First-principles data

According to DFT-HSE06, Pd8Sn2Bi [C2/m] (+1.6% uniaxial strain along [100]) has a volume of 17.0 Å³/atom.
According to rVV10, triclinic YBrClI [P1̄, #2] (+1% uniaxial deformation along [010]) has a volume of 30.6 Å³/atom.
According to MACE-MPA-0 (machine-learned potential), K2Se5 [C2/m] has a bulk modulus of 17 GPa.
According to DFT (LDA), hexagonal GdHgGa intermetallic [P6₃/mmc, #194] (+2% uniaxial deformation along [11̄00]) has a theoretical band gap of 0.00 eV.
According to DFT-PBEsol, monoclinic lead tin magnesium sulfide (Pb₃Sn₂MgS₆) [C2/m, #12] has an energy of formation of -0.66 eV/atom.
At the r2SCAN+rVV10 level, hexagonal Ni₂PbGa₂ intermetallic [P6₃/mmc, #194] shows a volume of 16.3 Å³/atom.
According to MACE-MPA-0 (machine-learned potential), rhombohedral nickel palladium telluride (NiPd₃Te₆) [R3m, #160] has a shear modulus (Hill average) of 11.53 GPa, a Young's modulus (Hill average) of 31.40 GPa, a Poisson's ratio (Hill average) of 0.361, a longitudinal speed of sound in a polycrystal of 2.606 km/s, a transverse speed of sound in a polycrystal of 1.214 km/s and an elastic Debye temperature of 140.6 K.
According to CHGNet 0.3.0+D3(BJ) (machine-learned potential), SnGeO4 [Cmmm] (+1.2% biaxial strain in the (100) plane) has a volume of 11.1 Å³/atom.
At the DFT (LDA) level, orthorhombic Al₄NBi₃ [Amm2, #38] (at p = 4 GPa) shows a density of states within about 0.2 eV of the Fermi level of 0.407 states/eV per atom.
As measured, GaNbO4 (C2) has a volume of 12.59 Å³/atom (diffraction). According to DFT-r2SCAN, monoclinic gallium orthoniobate [C2/m, #12] has a volume of 12.5 Å³/atom.
At the N12 level, orthorhombic HgCuAgGeTe₄ [Ama2, #40] shows a density of states within about 0.4 eV of the Fermi level of 0.422 states/eV per atom.
According to GW (G₀W₀@r2SCAN), orthorhombic Ag₂MgGeTe₄ [Fmm2, #42] has a theoretical band gap of 0.81 eV.